* 2H-YCuO2, under uniaxial strain of -1.6% in the [0001] direction: DFT-PBEsol volume 15.0 Å³/atom
* SrCu2SiAs (I4mm): DFT-PBEsol resistivity at 300 K 16.1 μΩ cm
* hexagonal iron germanide (P6/mmm), -3.6% [1-100] uniaxial strain, lateral dimensions fixed: DFT (r2SCAN) density of states within about 0.2 eV of the Fermi level 0.552 states/eV per atom, spin polarisation near the Fermi level -0.62 %, largest spin moment on one atom 2.309 μB, energy relative to the unstrained cell 16.05 meV/atom, uniaxial stress, positive in tension -10.09 GPa [experimental value: unstrained FeGe (P6/mmm): ordered moment 1.7 μB (for Fe, roughly)]
* AgCd2GaO4 (I-42m): MACE-MPA-0 (machine-learned potential) formation energy -1.23 eV/atom
* VTaCN (P-6m2): DFT-PBEsol volume 11.4 Å³/atom
* NaCuZnSnSe4 (I-4): PET-MAD-S 1.6 (machine-learned potential) shear modulus (Hill average) 13.15 GPa, Young's modulus (Hill average) 36.05 GPa, elastic constant C11 58.11 GPa, elastic constant C12 40.56 GPa, elastic constant C13 41.24 GPa, elastic constant C33 56.12 GPa
* PtNiCuAl3 (P3m1), under uniaxial strain of -1.2% in the [1-100] direction: DFT (r2SCAN) lattice constant a 4.157 Å, lattice constant c 5.163 Å, density 8.479 g/cm³, mean distance to the nearest neighbour 2.517 Å, shortest distance from Pt to its first shell of neighbours 2.559 Å, longest distance from Pt to its first shell of neighbours 2.605 Å
* SnIn2Te4 (R-3m): DFT (LDA) volume 30.0 Å³/atom
* TiSSe (Pnma): DFT-PBEsol formation energy -1.15 eV/atom
* ScSbSe (I4/mmm), same cell size and shape as ScAsSe: DFT (r2SCAN) (remark: doubtful: the k-mesh, or the interpolation on it, may be too coarse) density of states within about 0.2 eV of the Fermi level 0.085 states/eV per atom
* MgZnCdSSe2 (Cc): DFT-PBEsol volume 24.2 Å³/atom
* HfTiZr6Pd4 (I4mm): hybrid DFT (HSE06) formation energy -0.55 eV/atom